Calculated properties

| Formula | Space group | Case | Functional | Remark | Result | experimental value |
|---|---|---|---|---|---|---|
| iridium cobalt silicide (IrCoSi2) | P21 | (100) surface, 9.2 Å thin film | r²SCAN | - | electron work function 4.85 eV | - |
| Cu3Al | P21/m | (010) surface, 4.0 Å film | r²SCAN | - | electron work function 4.47 eV | - |
| In4AlPAs4 | R3m | (11-20) surface, 8.6 Å film | PBE+D3 | - | CBM depth below vacuum 3.87 eV | - |
| manganese sulfide (MnS2) | Fd-3m | (001) surface, 7.0 Å thin film | GGA-PBEsol | - | net magnetization 0.88 μB/atom | - |
| Ti4SSe7 | Pm | As substituting for Se (site 7 of 7), 1 in 28 | GFN1-xTB (tight binding) | - | average DOS within approximately ±0.4 eV of the Fermi level 0.843 states/eV per atom | - |
| titanium tungsten silicide (Ti3W2Si3) | P63/mcm | - | PW91 | doubtful: the average over energy may be far from the value at the Fermi level itself, and can even change the other way | average DOS within approximately ±0.4 eV of the Fermi level 0.689 states/eV per atom | - |
| intermetallic Cu2Ag2In3Sn | Pmm2 | - | r²SCAN | - | average DOS within approximately ±0.4 eV of the Fermi level 0.319 states/eV per atom | - |
| Al2 As1 P1 | R3m | - | DFT-LDA | - | harmonic mean of the directional hole effective masses 0.273 m_e | - |
| indium gallium aluminum antimonide (In5Ga2AlSb8) | Amm2 | - | GGA-PBE | - | bulk elastic modulus 40 GPa | - |
| Ag2 As1 K1 O4(100) surface | I-42m | 8.8 Å thin film | r²SCAN | - | ionization potential (IP) 5.52 eV | - |
| chalcopyrite InGaP2(110) surface | - | 6.0 Å thin film | GGA-PBEsol | - | ionization potential (IP) 5.33 eV | - |
| gallium niobium oxide (GaNbO4) | Cmmm | (010) surface, 6.7 Å thin film | GGA-PBEsol | - | ionization potential (IP) 7.27 eV | - |
| cubic TiP2O7 | Pa-3 | Ge(P), 1 of 8 replaced | DFT-LDA | - | net magnetic moment of the simulation cell (spin only) 1 Bohr magnetons; largest local magnetic moment (spin contribution) 0.081 Bohr magnetons | - |
| WGeSi | I4mm | (110) surface, 9.2 Å film | GGA-PBE | doubtful: it includes the strain energy of another functional's geometry | specific surface energy 1.91 J m⁻² | - |
| gallium aluminum phosphide (GaAl2P3) | P1 | Sn(Al) (site 2 of 4), 1 of 8 replaced | r²SCAN | doubtful: it includes the strain energy of another functional's geometry | substitution energy E_sub 2.34 eV | - |
| titanium tantalum niobium carbide (Ti3Ta2NbC6) | C2/m | - | PW91 | - | computed bandgap 0.00 eV | - |
| α-LiAlO2(10-10) surface | R-3m | 8.2 Å thin film | GGA-PBE | - | specific surface energy 3.33 J m⁻² | - |
| Ge1 Sb2 Se4(11-20) surface | R-3m | 3.8 Å thin film | GGA-PBEsol | - | ionization potential (IP) 5.23 eV | - |
| ZrO2 | Ccce | under -3.6% of biaxial strain in the (110) plane | DFT-LDA | - | computed largest energy gap near the Fermi level 3.707 eV; computed ε(lowest unoccupied) − ε(highest occupied) 3.707 eV | unstrained ZrO2 (phase not stated): band gap = 5.6 eV (nominal reported gap) |
| indium sulfide (InS) | C2/m | ultrathin sheet, 3-layer | r2SCAN+D4 | doubtful | average electron effective mass 0.38 m_e | - |
| C2 Si1 Ta1 | P3m1 | - | GGA-PBEsol | - | a-axis lattice constant 3.196 Å; c-axis lattice parameter 5.515 Å | - |
| Al5 As2 P1 Sb2 | Cm | neutral Va(Al) (next to 1 As, 1 P and 2 Sb), cell size N_atoms = 30 | GGA-PBE | - | average outward breathing displacement of the defect's nearest neighbours -0.251 Å; maximum host-atom displacement Δr_max 0.433 Å | - |
| c-BP(110) surface | - | 11.2 Å thin film | HSE | - | computed minimum direct energy gap 1.962 eV | BP (F-43m): smallest direct gap = 4.25 eV (film, photo- and electroreflectance) |
| HfTi3N4 | R-3m | neutral N interstitial, 32-atom cell | r²SCAN | - | maximum host-atom displacement Δr_max 0.662 Å | - |